Computed values

crystal  space group  system  method  remark  highest optical phonon frequency at Γ [cm⁻¹]  experiment
BaAg2SiSe4  I222  -  SevenNet-0 (machine-learned potential)  without LO-TO splitting  368  -
Ta₂NbSi₆ (tantalum niobium silicide)  C222  -  PET-OMat-S (machine-learned potential)  without LO-TO splitting  395  -
A-type Y₂O₃  -  -  DFT-r2SCAN  without LO-TO splitting  503  Y2O3 (Ia-3): highest zone-centre phonon 592 cm⁻¹ (powder, Raman)
TiNiCuSi₂ (titanium nickel copper silicide)  I4̄m2  in the ZrNiCuSi₂ lattice  DFT-HSE06  without LO-TO splitting  531  -
In₂AlGaS₆ (indium aluminum gallium sulfide)  P1  -  DFT-PBEsol  without LO-TO splitting  479  -
MoSi₅C₆  P3m1  -  PET-MAD-S 1.6 (machine-learned potential)  without LO-TO splitting  875  -
MgCd₃S₄ (magnesium cadmium sulfide)  R3m  -  HISS  without LO-TO splitting  377  -
AlAsO₄  I4₁md  -  DFT-PBEsol  without LO-TO splitting  834  -
chalcopyrite AgAlS₂  I4̄2d  -2% strain applied along the [001] axis  DFT-PBEsol  without LO-TO splitting  437  -
intermetallic Ta₄Co₃  P6/mmm  -  EAM (force field)  without LO-TO splitting  345  -
intermetallic Ti₄CuAgAl₆  C2/m  -  DFT-r2SCAN  without LO-TO splitting  370  -
LiZrPtIn  F-43m  -  DFT-PBEsol  without LO-TO splitting  374  -